Crystal; Space group; System; Method; Remark; Result; measured
Ir1 Pt1 Si1; F-43m; -; vdW-DF3-opt2; without LO-TO splitting; highest-frequency Γ mode without LO–TO splitting 357 cm^-1; -
Ca1 Pb2 S1 Se2 Sr1 Te1; Pm; -; PBEsol; -; conduction-band effective mass 0.21 m_0; -
Ag1 Ti2; I4/mmm; -; PET-OMat-S (machine-learned potential); -; volume 17.3 Å3/atom; -
Ba2 O6 Sn1 Zr1; Fm-3m; -; r²SCAN+rVV10; -; volume 14.4 Å3/atom; -
As1 Bi1 Hf4 Sb2 Ti4; Amm2; -; optB88-vdW; -; computed energy gap 0.00 eV; -
Ca1 Sn1 Sr1; F-43m; -; HSE06; doubtful; harmonic average of the effective mass of holes over crystal directions 1.360 m_0; -
Pt8 Ta1; I4/mmm; -; PBEsol; -; volume 15.2 Å3/atom; -
As1 Ga1 In3 N2 Sb1; Cm; -; HSE06; -; "DOS within ~0.4 eV of EF 0.063 states/eV per atom; mixing enthalpy with respect to Cm In3GaN2As2 and Cm In3GaN2Sb2 -4.097 meV/atom"; -
Zn2SnGeP4; I-4; -; vdW-DF3-opt1; -; computed min. direct gap 0.932 eV; -
RuCuGa; P4/nmm; -; PBEsol; -; volume 12.9 Å3/atom; -
high-temperature Ru2Ge3; -; +1.5% biaxial strain in the (001) plane; r2SCAN; -; volume 15.5 Å3/atom; unstrained Ru2Ge3 (P-4c2): volume 14.76 Å³/atom (diffraction)
Al1 As1 P1 Tl1; Cc; -; rev-vdW-DF2; -; volume 25.7 Å3/atom; -
Ac1 Se2 Tl1; R-3m; -; PBEsol; -; volume 32.9 Å3/atom; -
α-As2Te3; C2/m; -1% biaxial strain in the (001) plane; DD-r²SCANH; -; computed min. direct gap 0.737 eV; unstrained As2Te3 (monoclinic, C2/m): band gap 1.0 eV (0 K)
Ga1 Mo1 W1; I4mm; on the lattice of TaMoGa; HSE06; -; "DOS within ~0.2 eV of EF 0.647 states/eV per atom; Fermi-surface average of vF 4.900 10⁵ m/s"; -
BaSc2AgZn; I4mm; -; HSE06; -; E_f 0.00 eV/atom; -
Hg4 S1 Se1 Te2; I-42m; -2.4% uniaxial strain along [110]; r2SCAN; -; strain averaged over the two transverse directions 0.858 %; -
Fe1 Ge3 Se2 Te2; Cm; -; PBEsol; not the ground state; "density 6.484 g/cm3; average distance from each atom to its closest neighbor 2.704 Å; cell length a 13.11 Å; lattice constant b 3.967 Å; lattice parameter c 6.876 Å; conventional unit-cell parameter β 100.3 °"; -
Ag2 F6 Ti1; P-31m; -; PBEsol; without LO-TO splitting; highest-frequency Γ mode without LO–TO splitting 580 cm^-1; -
tetragonal SrTiO3; -; +1.2% shear strain between [110] and [001]; DD-RSH-CAM; -; computed energy gap 4.42 eV; unstrained SrTiO3 (perovskite, I4/mcm): band gap 3.22 eV (single crystal, 8 K, photoluminescence)
N1 Ti1; P-62m; -; r2SCAN; -; computed energy gap 0.00 eV; N1 Ti1 (phase not stated): band gap 0 eV (metallic, no gap)
C2 Mo1 Si1; R3m; -; r²SCAN-L; -; "DOS within ~0.2 eV of EF 0.385 states/eV per atom; Fermi-surface average of vF 3.014 10⁵ m/s"; -
Al4 Cu2 Rh1; R-3m; -; PBEsol; -; volume 14.2 Å3/atom; -
As1 Ni5 Si1; P4/mmm; -; PBEsol; -; bulk modulus B 206 GPa; -